## triclinic Ni8SnAs2 (1 0 0) [P-1], 12.3 Å thick film
MS-PBEl results
density of states within about 0.2 eV of the Fermi level: 0.700 states/eV per atom

## Ga2TeSe4 [C2/m]
r2SCAN+D4 results
remark: doubtful: the cell and its end members may not have kept one structure
energy of mixing from Ga2Se5 and Ga2Te5 in the C2/m structure: -69.69 meV/atom

## NbRh [P4/mmm], V substituting for Nb, 1 in 16
r2SCAN+rVV10 results
substitution energy: 0.14 eV

## tetragonal Co4Pt3 (1 0 0) [I4/mmm], 4.0 Å thick film
MACE-MPA-0 (machine-learned potential) results
surface energy: 2.18 J/m2

## hexagonal DyAgPb (11-20) [P63mc], 4.8 Å thick film
GGA-PBEsol results
net magnetic moment: 1.59 μB/atom

## Rh2Sb [Pnma], (100) surface, 11.4 Å film
r²SCAN results
density of states within about 0.4 eV of the Fermi level: 0.792 states/eV per atom

## orthorhombic VRuPtNi [Pmmm], Nb_V, substituted fraction x = 1/8
r²SCAN results
substitution energy: -0.34 eV

## cubic Mn8CN [Fm-3m]
HSE results
net magnetic moment: 3.10 μB/atom

## orthorhombic Ta2O5 [Cmmm], Ru_Ta, substituted fraction x = 1/8
r2SCANh results
remark: doubtful: differences from other cells or methods may come from unequal k-meshes, smearings or other settings
largest spin moment on one atom: 1.687 μB

## rhombohedral CuCrS2 (11-20) [R3m], 6.9 Å thick film
SCAN results
ionization energy: 5.14 eV

## In2Ga2STe5 [Cm], (010) surface, 6.2 Å film
HSE results
mean distance to the nearest neighbour: 2.544 Å
shortest distance between two atoms: 2.369 Å

## monoclinic CdSbO2Cl (1 1 0) [P21/m], 9.9 Å thick film
HSE results
ionization energy: 6.95 eV

## rhombohedral CoAg2Al2 (11-20) [R3m], 8.4 Å thick film
r²SCAN results
mean distance to the nearest neighbour: 2.585 Å
distance between the film's outermost nuclei: 7.390 Å
shortest distance between two atoms: 2.333 Å

## CaMgSn6 [P4/mmm], Y substituting for Ca, 1 in 4
GGA-PBEsol results
substitution energy: -0.24 eV

## orthorhombic GaAlNAs [P2221], Sb_As, substituted fraction x = 1/8
DFT-LDA results
remark: doubtful: it includes the strain energy of another functional's geometry
substitution energy: 1.39 eV

## CaPb2Br6, neutral Vac_Br (next to 1 Ca and 2 Pb) in a sheet, 27-atom host supercell
r2SCAN+rVV10 results
remark: doubtful
electron affinity: 4.29 eV

## LaScFe2O6 [R3]
HSE results
computed widest gap near the Fermi level: 2.657 eV
computed gap between filled and empty levels: 2.657 eV
largest spin moment on one atom: 4.141 μB

## orthorhombic Ca2MgSbBi [Cmc21], neutral Ca_Mg, 30-atom supercell, elemental reference states
HSE results
remark: doubtful: it includes the strain energy of another functional's geometry
formation energy: -0.15 eV

## orthorhombic MgZr3N [Pmmm], S_N, substituted fraction x = 1/6
GGA-PBEsol results
density of states within about 0.4 eV of the Fermi level: 0.681 states/eV per atom

## ScTaCr4 [F-43m], Hf substituting for Sc, 1 in 4
r²SCAN results
density of states within about 0.4 eV of the Fermi level: 0.564 states/eV per atom

## monoclinic Ga2AlN3 [Cc], Cd_Al, substituted fraction x = 1/6
RS-DDH results
computed widest gap near the Fermi level: 2.670 eV
computed gap between filled and empty levels: 0.000 eV
net spin moment of the cell: 1 μB
largest spin moment on one atom: 0.206 μB
observed: Ga2AlN3 (alloy, P63mc): band gap 4.09 eV (film, photoluminescence peak)

## orthorhombic HfZr2Rh2NiAl3 (0 1 0) [Amm2], 6.1 Å thick film
GGA-PBEsol results
work function: 3.73 eV

## tetragonal TiCu3S4 [I-42m], neutral S_Ti, 32-atom host supercell
HSE results
density of states within about 0.4 eV of the Fermi level: 0.454 states/eV per atom

## Tl2MoO4 [C2], V substituting for Mo, 1 in 4
r²SCAN results
lattice constant a: 10.54 Å
lattice constant b: 6.248 Å
lattice constant c: 7.923 Å
mean distance from the doped site to its 4 nearest neighbours: 1.721 Å
change in volume per atom: -4.494 %

## hexagonal TiCu2 (10-10) [P63/mmc], 4.2 Å thick film
GGA-PBEsol results
work function: 3.88 eV

## Ca2LaZn2Ga2 [R-3m]
MACE-MPA-0 (machine-learned potential) results
lowest optical phonon at the zone centre (negative if imaginary): 49.18 cm⁻¹

## tetragonal Ti6TaMoCu4 [I4/mmm]
GGA-PBEsol results
remark: doubtful: the cell and its end members may not have kept one structure
energy of mixing from Ti3MoCu2 and Ti3TaCu2 in the P4/mmm structure: 22.75 meV/atom

## Ta5CN4 [P-6m2], neutral Ta vacancy (site 1 of 3), 40-atom cell, from the pure elements
GGA-PBEsol results
formation energy: 4.32 eV

## Cu2CrS4, sheet
HISS results
computed widest gap near the Fermi level: 1.561 eV
computed gap between filled and empty levels: 1.561 eV

## orthorhombic P [Amm2], neutral Vac_P (site 1 of 4), 24-atom host supercell
r2SCAN+D3(BJ) results
remark: doubtful: the moment doesn't fit the electron count, so bands are partly filled on this k-mesh
net spin moment of the cell: 0.552 μB
largest spin moment on one atom: 0.054 μB

## hexagonal Ti3IrPdIn3 [P-6], Zr_Ti, substituted fraction x = 1/9
r²SCAN results
lattice constant a: 7.308 Å
lattice constant c: 3.176 Å
mean distance from the doped site to its 12 nearest neighbours: 3.009 Å
change in volume per atom: 2.153 %

## trigonal Cu2Al3 [P-3m1], Sb_Al (6-fold site), substituted fraction x = 1/18
DFT-LDA results
density of states within about 0.4 eV of the Fermi level: 0.285 states/eV per atom